DFT-HSE06 gives NaBeF3 [Pnma] a theoretical direct band gap of 8.83 eV.

DFT-r2SCAN predicts that Rb2LiInF6 [C2/c] has a formation energy from the elements of -2.96 eV atom⁻¹.

r²SCAN+rVV10 predicts that Ra$_{2}$TiTcO$_{6}$ [Amm2] has a magnetization M of 0.00 μ_B/atom.

r²SCAN+U predicts that CoF$_{3}$ [P4/mbm] has a theoretical band-gap energy of 2.53 eV.

r²SCAN+rVV10 gives LiCu3S2 [Ibam] a magnetization M of 0.00 μ_B/atom.

When Sn (I41/amd) is measured, the cohesive energy is 300.7 kJ/mol, or 3.117 eV per atom (formation enthalpy of monatomic gas). When Sn (β (white), I41/amd) is measured, the density is 7.31 g/cm³ (293 K). DFT-r2SCAN predicts that hexagonal diamond Sn [P6$_{3}$/mmc] has a density of 5.57 g/cm3, a crystal binding energy relative to isolated atoms of 3.24 eV atom⁻¹ and a D(E$_{F}$) of 0.02 per eV per atom.

r²SCAN+rVV10 predicts that LiCuNiF$_{6}$ [R$\bar{3}$] has a mean atomic volume of 10.5 Å³/atom.

DFT-r2SCAN predicts that WRh$_{2}$Zn [Fm$\bar{3}$m] has a magnetization M of 0.25 μ_B/atom.

r²SCAN+rVV10 predicts that CsNbOBr$_{4}$ [C2] has a mean atomic volume of 29.4 Å³/atom.

DFT-r2SCAN gives CoFe3O6 [Cm] a mean atomic volume of 10.7 Å³/atom.

DFT-r2SCAN gives Nb$_{3}$AuH$_{3}$ [Pm$\bar{3}$n] a formation energy from the elements of -0.23 eV atom⁻¹.

DFT-r2SCAN predicts that Cu3Tc4O12 [Im-3] has a density of 6.38 g/cm3, a crystal binding energy relative to isolated atoms of 5.09 eV atom⁻¹ and a D(E$_{F}$) of 0.23 per eV per atom.

r²SCAN+U gives LaBiNi$_{2}$O$_{6}$ [P2$_{1}$/m] a magnetization M of 0.00 μ_B/atom.

DFT-r2SCAN predicts that NaGeAsO$_{5}$ [Pbam] has a mean atomic volume of 10.5 Å³/atom.

In the lab, CsYHgSe3 (Cmcm) shows a volume of 30.65 Å³/atom (153 K, diffraction). DFT-PBE gives CsYHgSe$_{3}$ [Cmcm] a mean atomic volume of 32.8 Å³/atom.

r²SCAN+rVV10 gives Zr3N2Se2Br2 [P-3m1] a mean atomic volume of 21.2 Å³/atom.

DFT-r2SCAN gives Li$_{2}$Ni$_{3}$F$_{12}$ [P312] a mean atomic volume of 9.8 Å³/atom.

DFT-HSE06 gives K4MgSb2 [R-3m] a theoretical direct band gap of 1.22 eV and a density of 2.19 g/cm3.

DFT-PBE predicts that YAuO$_{2}$ [P6$_{3}$/mmc] has a formation energy from the elements of -2.25 eV atom⁻¹.

r²SCAN+D4 gives C$_{7}$H$_{12}$N$_{2}$Cl$_{2}$ [C2/m] a mean atomic volume of 10.2 Å³/atom.

DFT-HSE06 predicts that IF$_{5}$ [I4] has a theoretical band-gap energy of 6.68 eV.

DFT-HSE06 gives MnCuAs [Pnma] a theoretical direct band gap of 0.62 eV.

r²SCAN+U predicts that ZnCoO(PO$_{4}$) [C2/c] has a mean atomic volume of 10.9 Å³/atom.

DFT-r2SCAN gives delafossite YCuO$_{2}$ [R$\bar{3}$m] a high-frequency dielectric constant ε$_{∞}$ (r2SCAN) of 4.63.

DFT-r2SCAN predicts that Li₂Pb₂CuB₄O₁₀ [#15] has a largest altermagnetic splitting between spin-up and spin-down bands of 0.18 eV, a mean altermagnetic spin-splitting energy ⟨ΔE⟩ of 0.014 eV and a stabilization energy of the best altermagnetic state over the best non-altermagnetic state of 0.0 meV per magnetic atom.

r²SCAN+rVV10 predicts that InAlP$_{2}$ [Pna2$_{1}$] has a density of 3.72 g/cm3, an E$_{compound}$ − E$_{competing}$ phases of 2 meV/atom and a crystal binding energy relative to isolated atoms of 3.91 eV atom⁻¹.

DFT-PBE gives Nb$_{4}$Ru [I4/m] an elastic shear modulus of 67 GPa and a Young modulus of 181 GPa.

r²SCAN+D3 gives CuAuIBr [Cmme] a mean atomic volume of 26.7 Å³/atom.

derived from G0W0 with the Bethe-Salpeter equation (from r²SCAN) predicts that Rb2TiO3 [Cmcm] has a theoretical optical bandgap mismatch relative to a target of 3.9 eV of 0.60 eV.

DFT-HSE06 gives Na$_{2}$CdO$_{2}$ [Pbcn] a theoretical band-gap energy of 2.39 eV.

DFT-r2SCAN predicts that Pt$_{8}$Pb [I4/mmm] has a density of 20.31 g/cm3, an E$_{compound}$ − E$_{competing}$ phases of 55 meV/atom, a crystal binding energy relative to isolated atoms of 5.38 eV atom⁻¹ and a D(E$_{F}$) of 1.07 per eV per atom.

r²SCAN+U gives CoTiO$_{3}$ [R3c] a theoretical direct band gap of 2.63 eV.